{"formula": "orthorhombic dimagnesium germanide (Mg2Ge)", "sg": "Pnma", "xc": "r2SCAN", "volume [Å³/atom]": 19.9}
{"formula": "L10 FeNi", "sg": "P4/mmm", "lab value": "volume = 11.49 Å³/atom (diffraction)", "xc": "r2SCAN", "volume [Å³/atom]": 11.1}
{"formula": "tetragonal dinickel germanide (Ni2Ge)", "sg": "P4/nmm", "case": "(001) face", "xc": "the study of adsorption in HSE06+D4 (starting from r2SCAN's structures)", "adsorption energy of H by HSE06+D4 [eV]": 0.27, "adsorption energy of CO by HSE06+D4 [eV]": -1.67, "adsorption energy of H less that of CO by HSE06+D4 [eV]": 1.93}
{"formula": "Zr4Ni3Ge", "sg": "Pm", "xc": "PBEsol", "energy of formation [eV/atom]": -0.54}
{"formula": "tetragonal YMnTi2O6", "sg": "P42/nmc", "xc": "r2SCAN", "volume [Å³/atom]": 10.9}
{"formula": "CoMn2AuO6", "sg": "C2/m", "case": "(001) surface, on: cation", "xc": "r2SCAN+U", "remark": "with the H2O split", "adsorption energy of H2O on a metal or metalloid ion [eV]": -2.42}
{"formula": "Sr2CaF6", "sg": "I4/mmm", "xc": "a hybrid's calculation of manganese's light (HSE06 ΔSCF on r2SCAN+U's structure, scaled to measurement)", "energy of Mn²⁺'s emission [eV]": 2.4}
{"formula": "Fe4CoSb4", "sg": "I4/m", "xc": "r2SCAN", "bulk modulus [GPa]": 65}
{"formula": "monoclinic GaZr4P2Te4", "sg": "P2/m", "xc": "r2SCAN", "mean surface energy of the equilibrium shape [J/m²]": 0.28, "share of the equilibrium shape on its main form of face [%]": 65, "flatness of the equilibrium shape": 3.77, "elongation of the equilibrium shape": 1.05, "sphericity of the equilibrium shape": 0.66, "formation energy of a 5 nm particle [eV per atom]": -1.066}
{"formula": "orthorhombic Si(SO4)2", "sg": "Pnnm", "xc": "HSEsol", "calculated band gap [eV]": 6.57}
{"formula": "anti-K2NiF4-type Sr4P2O", "xc": "r2SCAN+rVV10", "density [g/cm³]": 3.90, "energy above competing phases [meV/atom]": -32, "cohesive energy [eV/atom]": 4.34}
{"formula": "rhombohedral MgMoN2", "sg": "R3m", "xc": "r2SCAN", "net moment [μB/atom]": 0.00}
{"formula": "orthorhombic HgZn34PtTe36", "sg": "Pmm2", "xc": "r2SCAN", "remark": "the magnetic order is undecided", "net moment [μB/atom]": 0.01}
{"formula": "tetragonal MgZnTe2", "sg": "P-4m2", "xc": "r2SCAN+rVV10", "net moment [μB/atom]": 0.00}
{"formula": "hexagonal La2Lu3YMoSb2", "sg": "P-6m2", "xc": "r2SCAN", "volume [Å³/atom]": 28.7}
{"formula": "tetragonal Li2SrGeS4", "sg": "I-42m", "xc": "HSE06", "net moment [μB/atom]": 0.00}
{"formula": "trigonal MgZn5O6", "sg": "P31m", "xc": "HSE06", "calculated least direct gap [eV]": 2.94}
{"formula": "cubic PtCu7", "sg": "Fm-3m", "xc": "r2SCAN", "shear modulus [GPa]": 67, "Young's modulus [GPa]": 178}
{"formula": "orthorhombic TaO(AsO4)", "sg": "Pnma", "xc": "DD-r2SCANH with spin-orbit coupling", "excess of the least direct gap over the band gap by DD-r2SCANH [eV]": 0.00}
{"formula": "monoclinic MoSiO5", "sg": "P2/c", "xc": "r2SCAN+U+rVV10", "shear modulus [GPa]": 57, "Young's modulus [GPa]": 126}
{"formula": "(10-12)-oriented trigonal MgAs2O6 surface", "sg": "P-31m", "xc": "r2SCAN", "surface energy [J/m2]": 0.92}
{"formula": "(010)-oriented orthorhombic Al3BC3 surface", "sg": "Imm2", "xc": "r2SCAN", "remark": "perhaps lowered by a distortion", "surface energy [J/m2]": 1.43}
{"formula": "orthorhombic zinc silicon diphosphide (ZnSiP2)", "sg": "Pca21", "case": "(100) face", "xc": "r2SCAN", "remark": "may be polar", "surface energy [J/m2]": 1.16}
{"formula": "cubic calcium subnitride (Ca2N)", "sg": "Fd-3m", "xc": "r2SCAN+rVV10", "shear modulus [GPa]": 26, "Young's modulus [GPa]": 67}